r2SCAN predicts that MoB in Pmma has a volume of 11.3 Å³/atom. Experimentally, MoB (I41/amd) has a volume of 10.23 Å³/atom (diffraction).
PBEsol gives Sc5Ni4Si6 in Immm a calculated band gap of 0.00 eV.
optB86b-vdW predicts that ScTeSe4 in C2/m has a mass per unit volume of 5.24 g/cc, a decomposition energy (negative if stable) of 103 meV/atom and a density of states at the Fermi level of 0.49 per eV per atom.
r²SCAN+rVV10 predicts that AlSb2Te2Cl4 in P-1 has an incompressibility of 15 GPa.
r²SCAN+U predicts that double perovskite CaMnTi2O6 in P4_2mc has a flatness of the crystal's equilibrium form of 1.
r2SCAN predicts that La3NiIr2 in Pnma has an incompressibility of 69 GPa.
r²SCAN+rVV10 gives the InSb15Br48 (22-1) surface in Cm an E_surf of 0.17 J/m^2.
r2SCAN gives the AlB2-type CaGa2 (10-11) surface an electron work function of 2.80 eV.
r2SCAN gives the (121) surface of ThCo2Al5 in Immm (no spin) an electron work function of 4.22 eV.
HSE06 predicts that NaTbO2 in R-3m (remark: 4f levels left out) has a calculated band gap of 5.82 eV.
r²SCAN+rVV10 gives Sr3Al2O6 in P2_1/c an incompressibility of 59 GPa.
HSE06 predicts that K2SnTe3 in P-1 has a calculated Eg (direct) of 1.12 eV and a calculated band gap including spin-orbit coupling of 1.03 eV.
r²SCAN+rVV10 predicts that CsAg2InS3 in P21/c has a shear modulus of elasticity of 16 GPa and a Young modulus of 42 GPa.
r2SCAN gives Ba2SiTe4 in P21/m a ΔEf of -1.28 eV/atom.
HSE06 predicts that Sr2Fe2O5 in Fmmm has a volume of 13.6 Å³/atom. In experiments on Sr2Fe2O5 (Ima2), the volume is 13.57 Å³/atom (diffraction).
HSE06 gives CaGe2O5 in Pbam a calculated Eg (direct) of 4.89 eV, a mass per unit volume of 5.07 g/cc and a decomposition energy (negative if stable) of 5 meV/atom. Experiment gives CaGe2O5 (phase not stated) a density of 4.86 g/cm³.
HSE06, as a correction to r²SCAN+rVV10 predicts that the Bi2GeTe4 (0001) surface in R-3m has a HSE06 depth of the valence band maximum below the vacuum level of 4.85 eV and a depth of the HSE06 conduction band edge below the vacuum level at the most stable surface of 4.09 eV.
r2SCAN gives BaAl2O4 in Pnma a magnetic moment of 0.00 μB per atom.
derived from a search for surface states (r²SCAN) predicts that Ga7AlO12 in P-1 has a surface band gap as a percentage of the bulk gap at the semi-local level of 96 %.
PBEsol gives CaPd2Ag in I4/mmm a shear modulus of elasticity of 38 GPa and a Young modulus of 101 GPa.
r2SCAN predicts that the RbGe3NbO9 (11-20) surface in P-6c2 (remark: perhaps lowered by a distortion) has an E_surf of 1.28 J/m^2.
r2SCAN predicts that the (112) surface of Fe3Co4 in I4/mmm has an E_surf of 2.88 J/m^2.
r2SCAN gives LaUO4 in I41/amd a ΔEf of -3.68 eV/atom.
r²SCAN+rVV10 gives Sr3CdO in P4/mmm a volume of 27.9 Å³/atom.